First-principles data

CaBi₂ (Cmcm)
functional: HSE06+D3
cell parameter a: 4.665 Å
unit-cell parameter b: 16.462 Å
c-axis length: 4.452 Å
measured: a = 4.721, c = 4.619 Å (ZrSi2-type orthorhombic, 273 K, Cmcm setting, powder X-ray diffraction, on the paper's own axes)

Nb2CAs MAX phase (P63/mmc)
functional: OFR2
cell parameter a: 3.334 Å
c-axis length: 11.850 Å
measured: a = 3.31, c = 11.9 Å (MAX phase)